According to G0W0+BSE, scheelite-type ScVO4 (I41/a) (-1.5% biaxial strain in the (001) plane) has a binding energy of the lowest direct exciton of 0.777 eV, an energy of the lowest bright exciton of 3.673 eV and a refractive index at 589 nm with excitons of 2.397.
According to HSE06+BSE, Sc6WO12 (R-3) has a binding energy of the lowest direct exciton of 1.079 eV, an energy of the lowest bright exciton of 4.301 eV and a refractive index at 589 nm with excitons of 2.305.
According to HSE06+BSE, trigonal HfMoWO₈ (No. 156) has a binding energy of the lowest direct exciton of 1.528 eV, an energy of the lowest bright exciton of 3.624 eV and a refractive index at 589 nm with excitons of 2.012.
At the HSE06+BSE level, Na2MgGeSe4 (I-4) (at 1 GPa) shows a binding energy of the lowest direct exciton of 0.580 eV.
According to HSE06+BSE, monoclinic SrY₂F₈ (No. 12) (-1% strain applied along the [001] axis) has a binding energy of the lowest direct exciton of 1.693 eV, an energy of the lowest bright exciton of 7.796 eV and a refractive index at 589 nm with excitons of 1.635.
Experimentally, unstrained CaWO4 (tetragonal, I41/a) has a refractive index of 1.92 (anisotropic). According to HSE06+BSE, scheelite-type calcium tungstate (under biaxial strain of +0.75% in the (001) plane) has a binding energy of the lowest direct exciton of 1.440 eV, an energy of the lowest bright exciton of 4.580 eV and a refractive index at 589 nm with excitons of 2.045.
According to HSE06+BSE, rhombohedral NaNO₃ (sodium nitrate) (No. 167) (at the lattice parameters of AgNO₃) has a binding energy of the lowest direct exciton of 5.193 eV and an energy of the lowest bright exciton of 3.998 eV.
At the HSE06+BSE level, monoclinic BiSb₃O₈ (No. 5) shows a binding energy of the lowest direct exciton of 0.419 eV and a refractive index at 589 nm with excitons of 2.308.
At the HSE06+BSE level, LiO (P42/mnm) (+1.6% uniaxial strain along [100]) shows a binding energy of the lowest direct exciton of 3.838 eV and an energy of the lowest bright exciton of 4.934 eV.
At the HSE06+BSE level, cubic Ba₂YAuO₆ (No. 225) shows a binding energy of the lowest direct exciton of 1.085 eV.
At the HSE06+BSE level, ilmenite-type sodium niobate (under biaxial strain of +2% in the (0001) plane) shows a binding energy of the lowest direct exciton of 1.264 eV, an energy of the lowest bright exciton of 4.383 eV and a refractive index at 589 nm with excitons of 2.124.
At the HSE06+BSE level, orthorhombic Si₂CN₄ (No. 41) (-2.4% strain applied along the [100] axis) shows a binding energy of the lowest direct exciton of 1.405 eV and a refractive index at 589 nm with excitons of 1.901.
According to HSE06+BSE, monoclinic KAuI₂ (potassium diiodoaurate) (No. 12) has a binding energy of the lowest direct exciton of 1.617 eV and a refractive index at 589 nm with excitons of 1.952.
According to HSE06+BSE, rhombohedral MgLa₂TiO₆ (No. 148) (remark: doubtful) has a binding energy of the lowest direct exciton of 0.714 eV, an energy of the lowest bright exciton of 4.360 eV and a refractive index at 589 nm with excitons of 2.282.
Experiment gives SO2 (Aea2) a refractive index of 1.48 (film, at 670 nm, 85 K, two-angle laser interferometry). At the HSE06+BSE level, orthorhombic SO₂ (sulfur dioxide) (No. 26) shows a binding energy of the lowest direct exciton of 2.014 eV, an energy of the lowest bright exciton of 4.390 eV and a refractive index at 589 nm with excitons of 1.886.
According to HSE06+BSE, rhombohedral AcKSe₂ (No. 166) has a binding energy of the lowest direct exciton of 0.482 eV, an energy of the lowest bright exciton of 3.087 eV and a refractive index at 589 nm with excitons of 2.503.
At the HSE06+BSE level, Sr3V2O8 (R-3m) shows a binding energy of the lowest direct exciton of 1.926 eV, an energy of the lowest bright exciton of 3.608 eV and a refractive index at 589 nm with excitons of 2.022.
According to HSE06+BSE, monoclinic Ca₂SnF₈ (No. 12) (applied [010]–[001] shear of +0.75%) has a binding energy of the lowest direct exciton of 1.656 eV, an energy of the lowest bright exciton of 5.561 eV and a refractive index at 589 nm with excitons of 1.533.
At the G0W0+BSE level, trigonal SnSi₅C₆ (No. 156) shows a binding energy of the lowest direct exciton of 0.207 eV and a refractive index at 589 nm with excitons of 2.683.
In experiments on ZrO2 (phase not stated) at ambient pressure, the refractive index is 2.13. At the HSE06+BSE level, anatase-type zirconia (under 8 GPa) shows a binding energy of the lowest direct exciton of 0.533 eV and a refractive index at 589 nm with excitons of 2.145.
At the HSE06+BSE level, monoclinic KLaTi₂O₆ (No. 12) (remark: doubtful) shows a binding energy of the lowest direct exciton of 1.225 eV, an energy of the lowest bright exciton of 3.987 eV and a refractive index at 589 nm with excitons of 1.977.
According to HSE06+BSE, orthorhombic Hf₂N₂Se (No. 71) (at the lattice parameters of Hf₂N₂S) has a binding energy of the lowest direct exciton of 0.218 eV, an energy of the lowest bright exciton of 2.689 eV and a refractive index at 589 nm with excitons of 3.045.
Experiment gives unstrained ZnWO4 (P2/c) a refractive index of 2.2. At the HSE06+BSE level, sanmartinite (zinc tungstate) (uniaxial strain ∥ [010]: +2%, transverse dimensions constant) shows a binding energy of the lowest direct exciton of 0.421 eV, an energy of the lowest bright exciton of 4.123 eV and a refractive index at 589 nm with excitons of 2.317.
According to HSE06+BSE, trigonal Ba₃TiZr₂O₉ (No. 164) has a binding energy of the lowest direct exciton of 0.549 eV and a refractive index at 589 nm with excitons of 2.343.
Experimentally, CsCaCl3 (Pm-3m) has a refractive index of 1.603 (at 589 nm). According to HSE06+BSE, tetragonal CsCaCl₃ (cesium calcium chloride) (No. 127) has a binding energy of the lowest direct exciton of 1.138 eV and a refractive index at 589 nm with excitons of 1.817.
According to G0W0+BSE, tetragonal KInCl₄ (No. 82) has a binding energy of the lowest direct exciton of 1.552 eV, an energy of the lowest bright exciton of 5.390 eV and a refractive index at 589 nm with excitons of 1.630.
According to HSE06+BSE, RbK2H2F (I4/mmm) (+0.75% biaxial strain in the (001) plane) has a binding energy of the lowest direct exciton of 1.261 eV, an energy of the lowest bright exciton of 3.677 eV and a refractive index at 589 nm with excitons of 1.819.
According to G0W0+BSE, CaPbF6 (Fm-3m) (at 2 GPa) has a binding energy of the lowest direct exciton of 3.089 eV, an energy of the lowest bright exciton of 5.261 eV and a refractive index at 589 nm with excitons of 1.447.
At the HSE06+BSE level, tetragonal lanthanum vanadate (No. 141) (remark: doubtful) shows a binding energy of the lowest direct exciton of 1.319 eV, an energy of the lowest bright exciton of 3.654 eV and a refractive index at 589 nm with excitons of 2.063.
At the HSE06+BSE level, monoclinic Ba₂ZnO₂Cl₂ (No. 12) shows a binding energy of the lowest direct exciton of 1.122 eV, an energy of the lowest bright exciton of 5.103 eV and a refractive index at 589 nm with excitons of 1.979.
According to HSE06+BSE, hexagonal LiLa₂C₃O₉F (No. 187) (remark: doubtful) has a binding energy of the lowest direct exciton of 1.384 eV and a refractive index at 589 nm with excitons of 1.778.
According to HSE06+BSE, CsAgHfF6 (P312) (+4.5% shear strain between [1-100] and [11-20]) has a binding energy of the lowest direct exciton of 3.213 eV.